First-principles data

PET-MAD-S 1.6+D3(BJ) (machine-learned potential) gives Mg2SiTe4 (I-42m) a bulk modulus of 26 GPa. HSE predicts that Rh3CaSiGe (P-6m2) has a shear modulus (Hill average) of 86.78 GPa, a Young's modulus (Hill average) of 220.4 GPa, an elastic constant C11 of 247.7 GPa, an elastic constant C12 of 75.87 GPa, an elastic constant C13 of 123.8 GPa and an elastic constant C33 of 326.1 GPa. r2SCAN+D3(BJ) gives Cd2MgCl6 (C2/m) a hole mass (harmonic mean over directions) of 1.696 m_e. HSE predicts that Cs2Au6Se3S (Cm) has a calculated band gap of 2.4 eV. PET-OMat-S+D3(BJ) (machine-learned potential) gives Ag2BaTe2 (I4/mmm) a volume of 28 Å³ per atom. GGA-PBEsol gives In2Al2NP2As (Pm) a bulk modulus of 82 GPa. PBE0 gives Al5P2AsBi2 (C2) a volume of 25 Å³ per atom. PBE0-1/3 gives CdBe4S2Se3 (Imm2) a calculated band gap of 4.4 eV. r²SCAN predicts that CsBrF2 (Pnnm) (pressurized to 8 GPa) has a lattice constant a of 4.350 Å, a lattice constant b of 6.951 Å, a lattice constant c of 5.230 Å, a density of 5.268 g/cm³, a mean distance to the nearest neighbour of 2.163 Å and a shortest distance from F to its first shell of neighbours of 1.960 Å. PET-OMat-S (machine-learned potential) gives Hg2Au4YLa5 (I4mm) a formation energy of -0.7 eV per atom. HSE gives Ga4PAs3 (I-42m) a calculated band gap of 1.7 eV. Experimentally, Ga4PAs3 (alloy, F-43m) has a band gap of 1.72 eV (film, photoluminescence). AM05 gives B2 AlCo (Pm-3m) (+3% (111) biaxial strain, out-of-plane dimension fixed) a calculated band gap of 0.0 eV. As measured, unstrained AlCo (Pm-3m) has a band gap of 0 eV (metallic, no gap). PET-MAD-S 1.6 (machine-learned potential) predicts that GaPd2Pt (P4/mmm) has a volume of 15 Å³ per atom. PET-OMat-S (machine-learned potential) predicts that Zr5Ni3 (P4/mmm) has a formation energy of -0.3 eV per atom. optB88-vdW gives Re3S2SeTe3 (Cm) (pressurized to 6 GPa) a volume of 21 Å³ per atom. r²SCAN predicts that Ca3AlO (Pm-3m) (+1% uniaxial strain along [110]) (remark: doubtful: the k-mesh, or the interpolation on it, may be too coarse) has a density of 2.401 g/cm³, a shortest distance from O to its first shell of neighbours of 2.400 Å, a longest distance from O to its first shell of neighbours of 2.425 Å and a mean transverse strain of -0.214 %. GFN1-xTB (tight binding) predicts that GaP (P63/mmc) (pressurized to 2 GPa) has a volume of 18 Å³ per atom. Experiment gives GaP (F-43m) at ambient pressure a volume of 20.24 Å³/atom (diffraction). GGA-PBEsol predicts that TaNbAsP (Pmm2) has a lowest optical phonon at the zone centre (negative if imaginary) of 72.34 cm⁻¹. HSE predicts that Al4MoNbTi2 (Pmmm) has a calculated band gap of 0.0 eV. DD-r2SCANH gives A-type La2O3 (+2.4% (10-10) biaxial strain, out-of-plane dimension fixed) a calculated smallest direct gap of 6.113 eV. Experimentally, La2O3 (C-form, Ia-3) has an optical gap of 5.6 eV (film, onset of strong absorption, UV absorption edge). PET-OMat-S (machine-learned potential) gives GaNb4SiN2 (P-6m2) a formation energy of -0.7 eV per atom. SG4 gives ZnAu (P213) a volume of 16 Å³ per atom. As measured, ZnAu (Pm-3m) has a volume of 16.23 Å³/atom (diffraction). HSE gives Mg2Rh3In (Cmmm) a calculated band gap of 0.0 eV. r²SCAN gives Sn2Pb2Se2TeS (Cm) a mean distance from Te to its 6 nearest neighbours of 3.196 Å and a mean distance from S to its 6 nearest neighbours of 3.001 Å.